We ran DFT-PBEsol on a sheet of Mo2S3Te (-1.5% biaxial strain in its plane) and found that its ionization potential (IP) is 5.2 eV. When disilicon dinitride oxide (Si2N2O) [Cmc21, orthorhombic] (+3% biaxial strain in the (001) plane) is calculated with SevenNet-l3i5+D3(BJ) (machine-learned potential), the average volume per atom is 12 Å³/atom. Experiment gives unstrained Si2N2O (Cmc21) a volume of 11.81 Å³/atom (diffraction). When KScIrO4 [I4mm, tetragonal] is calculated with SevenNet-l3i5 (machine-learned potential) (remark: without LO-TO splitting), the ω_max(Γ) is 682 1/cm. When MgInAlO4 [R3m, rhombohedral] (at 1.5 GPa) is calculated with DFT-PBE, the static dielectric constant is 9. We ran GLLB-SC on ordered Sn0.25Si0.75O2 [P3, trigonal] (at 1.5 GPa) and found that its CBM effective mass is 0.87 m_0. We ran DFT (LDA) on chalcopyrite CuTlSe2 (-1.5% biaxial strain in the (110) plane) and found that its ΔE vs. the undeformed cell is 3.565 meV/atom and its average in-plane stress (tensile positive) is -1.509 GPa. We ran RPBE on cubic barium zirconate (-3% biaxial strain in the (001) plane) and found that its CBM effective mass is 0.51 m_0. We ran DFT-PBE on FeCoB [Cm, monoclinic] and found that its average volume per atom is 9 Å³/atom. When TaMoN2 [P-3m1, trigonal] is calculated with DFT-PBE (remark: without LO-TO splitting), the ω_max(Γ) is 560 1/cm. We ran PET-OMat-S (machine-learned potential) on Cs2HfMgBr6 [P-3m1, trigonal] and found that its average volume per atom is 35 Å³/atom. When a sheet of TaS2 (-0.8% biaxial strain in its plane) is calculated with CHGNet 0.3.0 (machine-learned potential), the ΔE vs. the undeformed cell is 1.261 meV/atom and the average in-plane stress (tensile positive) is -0.748 N/m. We ran DFT-PBE on LiCd3 [Pm-3m, cubic] and found that its bulk modulus is 46 GPa. When ordered In0.5Al0.5N [I-42d, tetragonal] is calculated with DFT-PBEsol, the formation energy per atom is -0.7 eV per atom. When YSc4InN6 [P4mm] is calculated with rSCAN, the computed band-gap energy is 0.5 eV. When SnWO5 [Cc, monoclinic] is calculated with DFT (r2SCAN), the computed band-gap energy is 1.9 eV. We ran GW (G0W0 from PBEsol) on yttrium orthoaluminate (YAlO3) [R32, rhombohedral] and found that its computed E_g^dir is 6.302 eV. When an atomically thin sheet of HfSnTe4 is calculated with DFT-PBE (remark: doubtful), the work function is 5.1 eV. We ran DFT-PBE on tetragonal strontium carbide [I4/mmm, tetragonal] and found that its average volume per atom is 19 Å³/atom. In experiments on it, the volume is 19.09 Å³/atom (diffraction). We ran WC on Rb2MoPAs [Immm, orthorhombic] and found that its DOS at the Fermi level is 0.903 states/eV per atom. When InSn [C2/m, monoclinic] is calculated with revTPSS, the average volume per atom is 26 Å³/atom. When K2Mn2Sn2O7 [P-31m, trigonal] is calculated with PBE+U, the maximum local spin moment is 4.610 Bohr magnetons. We ran rVV10 on Ge2Sc2Te5 [P-3m1, trigonal] and found that its hole conductivity effective mass (directional harmonic mean) is 0.797 m_0. We ran DFT-PBE on 14H-silicon carbide (+1.5% biaxial strain in the (10-10) plane) and found that its average volume per atom is 11 Å³/atom. When unstrained SiC (P3m1) is measured, the volume is 10.35 Å³/atom (diffraction). When RbAu3Se2 [P-3m1, trigonal] (+2.4% biaxial strain in the (0001) plane) is calculated with DFT-PBEsol, the a-axis length is 6.157 Å, the c lattice constant is 5.173 Å, the ρ is 8.158 g/cm^3, the average distance from each atom to its closest neighbor is 2.653 Å, the shortest Se–neighbor distance in the first coordination shell is 2.451 Å and the maximum first-shell Se–neighbour separation r_max is 2.451 Å. Experiment gives unstrained RbAu3Se2 (P-3m1) a = 6.112 Å (single crystal, single-crystal diffraction). When Ta3TiSi8 [C222] (+2.4% uniaxial strain along [010], other dimensions held) is calculated with MACE-MPA-0 (machine-learned potential), the ΔE vs. the undeformed cell is 10.42 meV/atom and the σ (uniaxial, tension positive) is 9.255 GPa. When TlNaNiF4 [I4mm, tetragonal] is calculated with LDA+U, the magnetization M is 0.3 μB/atom. We ran DFT-PBEsol on Al2PAs [P3m1] (-2% uniaxial strain along [0001]) and found that its a-axis length is 3.951 Å, its c lattice constant is 6.331 Å, its ρ is 3.102 g/cm^3, its average distance from each atom to its closest neighbor is 2.382 Å, its shortest Al–neighbor distance in the first coordination shell is 2.356 Å and its maximum first-shell Al–neighbour separation r_max is 2.439 Å. When an atomically thin sheet of zirconium pentatelluride (ZrTe5) (+0.75% biaxial strain in its plane) is calculated with DFT-PBE, the computed band-gap energy is 0.0 eV. When AgAl [Pm, monoclinic] (+3% biaxial strain in the (001) plane) is calculated with MS2, the computed band-gap energy is 0.0 eV. When Na2SO [P31m, trigonal] (-1% biaxial strain in the (0001) plane) is calculated with PBE+D3(BJ), the computed band-gap energy is 1.0 eV. We ran DFT-PBEsol on WTi4C5 [R-3m, rhombohedral] (-2.25% biaxial strain in the (0001) plane) and found that its electronic DOS in a window of about ±0.2 eV centered on the Fermi energy is 0.213 states/eV per atom, its ΔE vs. the undeformed cell is 20.06 meV/atom and its average in-plane stress (tensile positive) is -14.72 GPa. When an atomically thin sheet of GST124 (GeSb2Te4) is calculated with hybrid DFT (HSE06) (remark: doubtful), the electron affinity (EA) is 4.2 eV.